Calculated properties

Calculations on orthorhombic ScLiSTe [Pmm2, no. 25] with PET-OMAD-S (machine-learned potential) yield a shear modulus (Hill average) of 32.96 GPa, a Young's modulus (Hill average) of 81.96 GPa, a Poisson's ratio (Hill average) of 0.243, a longitudinal speed of sound in a polycrystal of 4.899 km/s, a transverse speed of sound in a polycrystal of 2.854 km/s and an elastic Debye temperature of 337.9 K.
Calculations on triclinic In₄NPAs₂ [P1, no. 1] (Cm ordering, 54% unlike pairs) with PET-OMat-S (machine-learned potential) yield a volume of 25 Å³ per atom.
With r²SCAN, we obtain for trigonal LiPdGaF₆ [P-31c, no. 163] (under biaxial strain of -1% in the (0001) plane) a lattice constant a of 5.015 Å, a lattice constant c of 9.287 Å, a density of 4.878 g/cm³, a mean distance to the nearest neighbour of 1.938 Å, a shortest distance from Li to its first shell of neighbours of 1.970 Å and a longest distance from Li to its first shell of neighbours of 1.970 Å. When unstrained LiPdGaF6 (P-31c) is measured, a = 5.057, c = 9.237 Å (single crystal, single-crystal four-circle diffractometry).
Calculations on monoclinic K₂PbSnO₃ [C2, no. 5] with SevenNet-l3i5 (machine-learned potential) yield a shear modulus (Hill average) of 9.56 GPa and a Young's modulus (Hill average) of 24.49 GPa.
Calculations on SrZrO3 [Pnma] (-0.75% uniaxial strain along [010]) with rev-vdW-DF2 yield a volume of 14 Å³ per atom. In experiments on unstrained SrZrO3 (Pnma), the volume is 13.79 Å³/atom (diffraction).
Calculations on rhombohedral AgLi₅AlSn [R3m, no. 160] (under uniaxial strain of -1.6% in the [0001] direction) with GGA-PBEsol yield a density of states within about 0.2 eV of the Fermi level of 0.322 states/eV per atom, an energy relative to the unstrained cell of 1.411 meV/atom and a uniaxial stress, positive in tension of -1.552 GPa.
With GGA-PBE, we obtain for tetragonal LiMnAsO₄ [I-4, no. 82] (under uniaxial strain of -1.6% in the [001] direction) a volume of 14 Å³ per atom.
Calculations on monoclinic AsSbSTe₂ [Pm, no. 6] with GGA-PBEsol (remark: doubtful: the gap is so narrow that the bands may be crossed or inverted) yield a calculated smallest direct gap of 0.151 eV.
With MS2, we obtain for tetragonal NiPdGe [P4/nmm, no. 129] a density of states within about 0.2 eV of the Fermi level of 0.173 states/eV per atom.
Calculations on tetragonal Ba₂BiTaO₆ [P4/mmm, no. 123] with vdW-DF2 (remark: doubtful: it includes the strain energy of another functional's geometry) yield an energy of formation of -2.8 eV per atom.
With SevenNet-0 (machine-learned potential), we obtain for cubic SrPbO₃ [Pm-3m, no. 221] a bulk modulus of 103 GPa.
With GGA-PBE, we obtain for hexagonal HfN [P6₃/mmc, no. 194] (remark: doubtful) a lattice constant c of 5.690 Å.